HSE06@PBE run on GaAlO3 in Cm finished: calculated band-gap energy = 4.8 eV [experimental value: GaAlO3 (alloy, R-3c): band gap 6.45 eV (film, XPS energy-loss onset)]
HSE06@PBE run on monoclinic ordered Si0.5Ge0.5 in No. 8, +2.4% uniaxial strain along [010] finished: calculated band-gap energy = 0.8 eV [experimental value: Si0.5Ge0.5 (alloy, amorphous): optical gap 1.43 eV (film, hydrogenated a-Si,Ge:H, about 50 at.% Ge, magnetron sputtered, Tauc plot)]
MACE-MPA-0+D3(BJ) (machine-learned potential) run on trigonal AlIn2P2As in No. 156 finished: V/N = 25 Å^3/atom
WC run on tetragonal Si2CGe in No. 115, +1% biaxial strain in the (001) plane finished: density of electronic states g(E) within roughly 0.2 eV on either side of the Fermi level = 0.173 states/eV per atom
PBEsol run on BaSrTi2O6 in Pmm2 finished: lattice parameter a = 3.923 Å, unit-cell edge length b = 7.840 Å, c-axis length = 3.968 Å, calculated density = 5.670 g/cm³, mean nearest-neighbour (NN) spacing = 2.073 Å
LDA run on ZrSiCSn in P3m1 finished: DOS at EF = 0.541 states/eV per atom
r2SCAN run on CdZnSSe in P3m1, +1.5% biaxial strain in the (11-20) plane finished: relative change in the (11-20) interplanar spacing = -1.431 %
LDA run on orthorhombic ordered Ba0.5Sr0.5ZrO3 in No. 25, -1.5% uniaxial strain along [001] (remark: doubtful) finished: hole effective mass mh* harmonically averaged over directions = 1.232 mₑ
PBEsol run on SnSb2Te4 in I-4m2, -3% uniaxial strain along [001], other dimensions held finished: calculated band-gap energy = 0.0 eV
MACE-MPA-0 (machine-learned potential) run on orthorhombic SnNi2Au in No. 38 finished: lowest ω_opt(Γ) (< 0 if imaginary) = 39.34 cm-1
SevenNet-0 (machine-learned potential) run on orthorhombic ordered SnS1.5Se0.5 in No. 46, +1% biaxial strain in the (001) plane finished: V/N = 26 Å^3/atom
PBEsol run on B2 LuIr in Pm-3m (remark: doubtful) finished: density of electronic states g(E) within roughly 0.2 eV on either side of the Fermi level = 0.202 states/eV per atom, mean magnitude of the group velocity on the Fermi surface = 2.369 10⁵ m/s
PBEsol run on orthorhombic ordered Ge0.25Si0.75O2 in No. 71, +6.75% shear strain between [010] and [100] (remark: without LO-TO splitting) finished: ω_max(Γ) = 911 cm-1
PBEsol run on trigonal Ga3PAs2 in No. 156, -1% uniaxial strain along [1-100] finished: ⟨ε⊥⟩ = 0.225 %
PET-MAD-S 1.6 (machine-learned potential) run on rhombohedral Ti2CN in No. 166 finished: V/N = 10 Å^3/atom
HSE06@PBE run on wurtzite CdS in P63mc, +2% biaxial strain in the (0001) plane finished: calculated Eg (direct) = 2.052 eV [experimental value: unstrained CdS (wurtzite, P63mc): band gap 2.42 eV (at Γ)]